Computed values

DFT (PBEsol) gives ZnNiO₂ (space group R3̄m) (constrained to the CdNiO₂ lattice) a largest spin moment on one atom of 1.531 μB.
Stillinger-Weber (force field) gives Hg₄S₂SeTe (space group P3m1) (P3m1 ordering, 20% unlike pairs) a volume of 27.7 Å³/atom.
r2SCAN meta-GGA gives Co₄IrSi₁₀ (space group C2/m) a density of states within about 0.4 eV of the Fermi level of 0.313 states/eV per atom.
DFT (PBE) gives In2GaNSb2 (space group Imm2) a density of states within about 0.2 eV of the Fermi level of 0.415 states/eV per atom.
rSCAN gives PtMg₂ (space group Fm3̄m) a volume of 20.2 Å³/atom.
DFT-LDA predicts that La₃Ti₂N₃O₄ (space group I4̄m2) (at a pressure of 8 GPa) has a calculated band gap of 0.81 eV.
DFT (PBE) gives rutile HfO2 (space group P42/mnm) (+3% biaxial strain in the (001) plane) a lowest optical phonon at the zone centre (negative if imaginary) of 95.84 cm⁻¹.
PBE+D3 predicts that In₅AlP₆ (space group Cm) has a mean electron effective mass of 0.08 m_e.
DFT (PBEsol) gives AgCuAl (space group Imm2) a lattice constant a of 3.022 Å, a lattice constant b of 3.239 Å, a lattice constant c of 8.662 Å, a density of 7.772 g/cm³, a mean distance to the nearest neighbour of 2.593 Å and a shortest distance from Ag to its first shell of neighbours of 2.695 Å.
DFT (PBE) gives Hg₃Zn₅S₈ (space group Pm) (under uniaxial strain of +3% in the [010] direction) a hole mass (harmonic mean over directions) of 0.343 m_e.
DFT (PBEsol) predicts that Ba₂RuTaO₆ (space group P4/mmm) has a net magnetic moment of 0.09 μB/atom.
DFT (PBE) gives Sc₃In₂N₅ (space group I4/mmm) ([001] axis strained by +2.25%, remaining dimensions unchanged) a calculated smallest direct gap of 0.609 eV.
DFT (PBEsol) gives AuSbTe₂O₈ (space group P2) (constrained to the AuSbW₂O₈ lattice) a mean distance to the nearest neighbour of 1.989 Å and a mean distance from the Te site to its 6 nearest neighbours of 1.993 Å.
DFT (PBE) predicts that RbLaS₂ (space group R3̄m) (biaxially strained by -2% in the (0001) plane) has a lattice constant a of 4.238 Å, a lattice constant c of 23.38 Å, a density of 3.952 g/cm³, a mean distance to the nearest neighbour of 3.022 Å, a shortest distance from La to its first shell of neighbours of 2.901 Å and a longest distance from La to its first shell of neighbours of 2.901 Å. In experiments on unstrained RbLaS2 (R-3m), a = 4.292, c = 22.89 Å (Guinier powder diffraction).
DFT (PBE) predicts that rock-salt InN has a density of 8.198 g/cm³, a mean distance to the nearest neighbour of 2.354 Å, a lattice constant a of 4.708 Å and a shortest distance from In to another atom of 2.354 Å. In the lab, InN (wurtzite, P63mc) shows a density of 6.78 g/cm³.
DFT (PBE) gives Ba₂ScVN₄ (space group P4mm) (biaxially strained by -3.6% in the (100) plane) a volume of 16.0 Å³/atom.
PET-MAD-S 1.6 (machine-learned potential) gives Mg2Cd4HgSe7 (space group R3m) a shear modulus (Hill average) of 15.69 GPa, a Young's modulus (Hill average) of 42.45 GPa, an elastic constant C11 of 73.53 GPa, an elastic constant C12 of 37.74 GPa, an elastic constant C13 of 33.18 GPa and an elastic constant C33 of 78.44 GPa.
r2SCAN meta-GGA gives KInSn2O6 (space group P4/mmm) (at 5 GPa) a volume of 12.6 Å³/atom.
mBJ gives VF2 (space group P42/mnm) (+1% biaxial strain in the (001) plane, other dimensions held) a mean electron effective mass of 1.79 m_e.
DFT-LDA predicts that Sc₄YAlN₆ (space group C2/m) (remark: doubtful: the gap is so narrow that the bands may be crossed or inverted) has a calculated band gap of 0.10 eV.
TASK predicts that rutile TiO₂ (space group P4₂/mnm) (remark: doubtful) has a mean electron effective mass of 0.92 m_e. In the lab, TiO2 (anatase, I41/amd) shows an electron mass of 1 m_e (smallest effective mass, slightly oxygen-deficient).
r2SCAN meta-GGA gives a sheet of PbZrBr6 (-1.5% biaxial strain in its plane) an electron affinity of 4.20 eV.
PET-OMat-S+D3(BJ) (machine-learned potential) predicts that GeSi3C4 (space group P3m1) (on the lattice of SnSi3C4) has an elastic constant C44 of 137.7 GPa.
DFT (PBEsol) predicts that MnCoNi6 (space group P4/mmm) (+1.6% biaxial strain in the (001) plane, other dimensions held) has a mean distance to the nearest neighbour of 2.471 Å, a shortest distance from Ni to its first shell of neighbours of 2.460 Å and a longest distance from Ni to its first shell of neighbours of 2.521 Å.
DFT-LDA gives HgZn₃Te₄ (space group Amm2) (under uniaxial strain of -1% in the [010] direction) a hole mass (harmonic mean over directions) of 0.126 m_e, an energy relative to the unstrained cell of 0.569 meV/atom and a uniaxial stress, positive in tension of -0.633 GPa.
DFT (PBEsol) predicts that BaSnHf₂O₆ (space group Pmm2) (biaxially strained by -0.8% in the (001) plane) has a calculated band gap of 3.22 eV.
DFT-LDA predicts that Al₄HfZrC₅ (space group R3m) has a lattice constant a of 3.302 Å, a lattice constant c of 40.50 Å, a density of 5.700 g/cm³, a mean distance to the nearest neighbour of 2.068 Å, a shortest distance from Al to its first shell of neighbours of 1.930 Å and a longest distance from Al to its first shell of neighbours of 2.161 Å.
PET-MAD-S 1.6+D3(BJ) (machine-learned potential) predicts that AsI3 (space group R-3) (-1% uniaxial strain along [1-100]) has a volume of 37.5 Å³/atom. In the lab, unstrained AsI3 (R-3) shows a volume of 40.19 Å³/atom (diffraction).
DFT (PBEsol) predicts that BiSc2GaN4 (space group C2/m) has a volume of 12.2 Å³/atom.
PBE+D3(BJ) gives In2Sb2SeTe5 (space group R3m) a volume of 30.0 Å³/atom.
r2SCAN meta-GGA predicts that Pb₃SnZr₂O₉ (space group Cmmm) (at a pressure of 12 GPa) has a volume of 13.3 Å³/atom.
vdW-DF gives Cs₂Ni₂Cl₃I₃ (space group Cm) (ferromagnetic) a largest spin moment on one atom of 1.385 μB.